Calculated properties

| Crystal | Space group | Case | Method | Remark | Result | lab value |
|---|---|---|---|---|---|---|
| Ti₂LaKO₆ | C2/m, monoclinic | neutral missing O atom (4-fold site), 30-site supercell | DD-r²SCANH | - | calculated largest gap near EF 3.484 eV; calculated energy gap between occupied and unoccupied states 2.880 eV | - |
| Ag₂SiTe₃ | Cc, monoclinic | Br-on-Te substitution (site 1 of 3), site fraction 1/18 | HSE06 hybrid DFT | - | calculated largest gap near EF 0.938 eV; calculated energy gap between occupied and unoccupied states 0.000 eV | - |
| In7AlP8 | Fmm2 | - | HSE06 hybrid DFT | - | calculated largest gap near EF 1.667 eV; calculated energy gap between occupied and unoccupied states 1.667 eV | - |
| thortveitite-type Sc₂Si₂O₇ | - | - | LC-ωPBE | - | calculated largest gap near EF 12.21 eV; calculated energy gap between occupied and unoccupied states 12.21 eV | - |
| Ta₂AlLaO₈ | Cm, monoclinic | F-on-O substitution (site 4 of 8), 3.12% F-doped | DFT (PBEsol) | - | calculated largest gap near EF 3.392 eV; calculated energy gap between occupied and unoccupied states 0.000 eV | - |
| Fe₂Ba₃O₅Br₂ | I2₁3, cubic | - | PBE0 | not the ground state | calculated largest gap near EF 4.110 eV; calculated energy gap between occupied and unoccupied states 4.110 eV; maximum spin magnetic moment on a single atom 4.119 μB | - |
| PbNiK₂N₆O₁₂ | Fm3̄, cubic | C-on-N substitution, site fraction 1/12 | HSE06 hybrid DFT | - | calculated largest gap near EF 2.832 eV; calculated energy gap between occupied and unoccupied states 2.832 eV; total magnetization of the cell 3 μB; maximum spin magnetic moment on a single atom 1.645 μB | - |
| TiSn₂O₄ | P4₂/mbc, tetragonal | - | DD-r²SCANH | - | calculated largest gap near EF 2.189 eV; calculated energy gap between occupied and unoccupied states 2.189 eV | band gap 1.5 eV (powder, surface photovoltage spectroscopy) |
| chalcopyrite ZnGeP₂ | I4̄2d, tetragonal | Se-on-Ge substitution, 10% Se-doped | HSE06 hybrid DFT | - | calculated largest gap near EF 1.073 eV; calculated energy gap between occupied and unoccupied states 1.073 eV | undoped ZnGeP2 (I-42d): band gap 2.2 eV |
| MoWSe₂Te₂ | Pmm2, orthorhombic | neutral Se-on-Te antisite (next to 3 W), 24-site supercell | rVV10 | - | calculated largest gap near EF 0.700 eV; calculated energy gap between occupied and unoccupied states 0.700 eV | - |
| In₃AgP₂Te₂ | P4̄m2, tetragonal | - | r²SCAN+rVV10 | - | calculated largest gap near EF 0.312 eV; calculated energy gap between occupied and unoccupied states 0.312 eV | - |
| NiCa₂N₂ | I4/mmm, tetragonal | As-on-N substitution, site fraction 1/12 | HSE06 hybrid DFT | - | calculated largest gap near EF 1.690 eV; calculated energy gap between occupied and unoccupied states 1.690 eV; total magnetization of the cell 0.000 μB; maximum spin magnetic moment on a single atom 1.338 μB | - |
| Pb₃O₄ | P4₂/mbc, tetragonal | Zr-on-Pb substitution (6-fold site), site fraction 1/12 | DFT-LDA | - | calculated largest gap near EF 1.171 eV; calculated energy gap between occupied and unoccupied states 1.171 eV | undoped Pb3O4 (red lead, P42/mbc): band gap 2.14 eV |
| Cd₅SSe₂Te₂ | Cm, monoclinic | - | HSE06 hybrid DFT | - | calculated largest gap near EF 1.324 eV; calculated energy gap between occupied and unoccupied states 1.324 eV | - |
| fergusonite NbLaO₄ | C2/c, monoclinic | Au-on-Nb substitution, site fraction 1/4 | vdW-DF2 | - | calculated largest gap near EF 1.511 eV; calculated energy gap between occupied and unoccupied states 1.511 eV | undoped NbLaO4 (monoclinic fergusonite, C2/c): band gap 4.35 eV (powder, UV-vis diffuse reflectance) |
| Al₃Ga₃P₄Sb₂ | Cm, monoclinic | - | SOGGA11-X | - | calculated largest gap near EF 3.006 eV; calculated energy gap between occupied and unoccupied states 3.006 eV | - |